Computed values

Formula & Space group & Case & Method & Atomic volume [Å^3/atom] & measured \\
\hline
HfNb3O8 & Pmmm & +1.6% biaxial strain in the (001) plane & r²SCAN & 12.3 & - \\
Ta2NbC3 & Immm & - & GGA-PBE & 11.3 & - \\
PtAl2 & P4/mmm & - & GGA-PBE & 17.8 & PtAl2 (Fm-3m): volume 17.20 Å³/atom (diffraction) \\
eta-AuSn4 & Ccce & +0.8% biaxial strain in the (010) plane & PET-OMAD-S (machine-learned potential) & 24.9 & unstrained AuSn4 (Aea2): volume 24.84 Å³/atom (diffraction) \\